First-principles data

- FeRhPtAl in Pmmm: PET-OMat-S (machine-learned potential) (remark: without LO-TO splitting) ω_max(Γ) 276 cm-1
- AgInPBr in I2₁2₁2₁: PBE+D3(BJ) theoretical lowest direct bandgap 0.533 eV
- Mg2CdZn3O6 in Cm, -0.75% uniaxial strain along [001]: r²SCAN average volume per atom 12 A^3/atom
- Sr₂RuNbO₆ in P4/mmm, under uniaxial strain of +1% in the [110] direction: MACE-MPA-0 (machine-learned potential) E_strain 0.710 meV/atom, uniaxial stress σ (positive in tension) 1.700 GPa
- tungsten(IV) sulfide, isolated sheet: PBE ionisation energy 5.7 eV
- thallium arsenic selenide in R3m, +2% biaxial strain in (10-10), no Poisson relaxation: WC reciprocal of the direction-averaged inverse hole effective mass 0.446 m₀, E_strain 3.959 meV/atom, average in-plane stress (σ_xx + σ_yy)/2 (tensile > 0) 1.019 GPa
- B20 manganese silicide, under uniaxial strain of +1.6% in the [111] direction: PW91 N(E) within ~0.2 eV of E_F 0.621 states/eV per atom, spin polarization around the Fermi energy -47.23 %, maximum local spin moment 1.021 μ_B; vs experimental value: unstrained MnSi (B20, P213): ordered moment 0.4 μB (for Mn, approximate, helical ordered state)
- CdZnTe₂ in R3m, biaxial ε_∥ = -1.5%, (0001) plane: SevenNet-0+D3(BJ) (machine-learned potential) E_strain 2.875 meV/atom, average in-plane stress (σ_xx + σ_yy)/2 (tensile > 0) -0.987 GPa
- Cs3La3Si2I4 in Cc, +1% biaxial strain in the (001) plane: PBE unit-cell edge length a 10.35 Å, length of lattice vector b 14.67 Å, c 15.49 Å, mass per unit volume 4.093 g/cm^3, average nearest-neighbor distance ⟨d_NN⟩ 3.255 Å, shortest I nearest-neighbour distance 3.267 Å
- InGaAsSb in Pmm2, +2.4% uniaxial strain along [100]: PBE unit-cell edge length a 4.465 Å, length of lattice vector b 4.394 Å, c 6.157 Å, mass per unit volume 5.240 g/cm^3, average nearest-neighbor distance ⟨d_NN⟩ 2.641 Å, shortest Sb nearest-neighbour distance 2.680 Å
- Ti5CN4 in C2/m, -3% biaxial strain in the (001) plane, other dimensions held: LDA N(E) within ~0.2 eV of E_F 0.329 states/eV per atom
- BaSbCl in Cc, under uniaxial strain of +0.5% in the [010] direction: PBEsol E_strain 0.006 meV/atom, uniaxial stress σ (positive in tension) -0.021 GPa
- Y₂ZrNb in Pmm2: PBE theoretical band gap 0.0 eV
- HfZrN₂ in P3m1: PBEsol formation enthalpy -1.9 eV/atom
- GeBi₃SbS₇ in P3m1, -3% biaxial strain in (0001), no Poisson relaxation: rev-vdW-DF2 reciprocal of the direction-averaged inverse hole effective mass 0.237 m₀, E_strain 18.87 meV/atom, average in-plane stress (σ_xx + σ_yy)/2 (tensile > 0) -4.190 GPa
- Ti2Ni2AlP in R3m, on the lattice of Ti2Pt2AlP: PBE theoretical band gap 0.4 eV
- CsLiTe2 in P63/mmc: PBE average volume per atom 42 A^3/atom
- BaLa₃As₃S in P-6m2: PBE0 theoretical lowest direct bandgap 2.436 eV
- Cu₂H₂OS in Pm, biaxial ε_∥ = -1.6%, (001) plane: PBE (remark: without LO-TO splitting) ω_max(Γ) 3605 cm-1
- SrGeS₃ in R3m: LDA (remark: doubtful: it includes the strain energy of another functional's geometry) formation enthalpy -0.7 eV/atom
- wurtzite cadmium(II) selenide, under uniaxial strain of +1% in the [0001] direction: HSE06@PBE theoretical lowest direct bandgap 1.412 eV; vs experimental value: unstrained CdSe (P63mc): band gap 1.7 eV (bulk)
- CuCrPbO₄ in C2/m: PBE+U unit-cell edge length a 11.08 Å, length of lattice vector b 6.142 Å, c 7.068 Å, angle between the a and c axes of the conventional cell 125.1 deg
- HfPtS₂Se₂ in Pm, under uniaxial strain of -2% in the [010] direction: PBE+D3(BJ) theoretical lowest direct bandgap 0.569 eV
- Pb₂HfTiO₆ in P4/mmm, at 2.5 GPa: MACE-MPA-0 (machine-learned potential) average volume per atom 13 A^3/atom
- Ti3S2 in R32: PBE (remark: doubtful) N(E) within ~0.2 eV of E_F 0.562 states/eV per atom
- InGa₃Se₂S₂ in P3m1: PBE+D3(BJ) average volume per atom 24 A^3/atom
- HfZrSi2O8 in I-4m2, +2.4% uniaxial strain along [100], other dimensions held: TASK theoretical band gap 5.8 eV
- cubic SrRuO3 in Pm-3m, at 10 GPa: PBE net spin moment 0.3 μB/atom; vs experimental value: SrRuO3 (orthorhombic perovskite, Pnma) at ambient pressure: saturation moment per atom 0.28 μB
- HfZrTi₂O₈ in P-4m2, -2.4% biaxial strain in (110), no Poisson relaxation: HSEsol theoretical band gap 3.7 eV
- PdAg₃ in I4/mmm, under uniaxial strain of +1.5% in the [001] direction: PBE average volume per atom 17 A^3/atom
- CaFeF₄ in I4/mcm, biaxial ε_∥ = -2.4%, (001) plane: MACE-MPA-0 (machine-learned potential) E_strain 6.599 meV/atom, average in-plane stress (σ_xx + σ_yy)/2 (tensile > 0) -3.502 GPa
- face-centered cubic metallic rhodium: GFN1-xTB (tight binding) modulus of rigidity (Hill average) 83.51 GPa, Hill-averaged Young's modulus 218.9 GPa, elastic stiffness constant C11 295.7 GPa, elastic stiffness constant C12 140.9 GPa, elastic stiffness constant C44 87.86 GPa, Poisson's ratio (Hill) 0.310; vs experimental value: shear modulus 148.9 GPa (polycrystal, 293 K), Young's modulus 380 GPa (fcc, sample of hardness 135 HB), C11 413 GPa (single crystal), C12 194 GPa (fcc, 300 K), C44 184 GPa (fcc, 300 K), Poisson's ratio 0.26 (polycrystal, 295 K)